C14H18Cl2N6O6Pd (P-1): theory against experiment

Volume. Calculations give 10.1 Å³/atom with r2SCAN+rVV10. In the lab it is 10.84 Å³/atom (233 K, diffraction).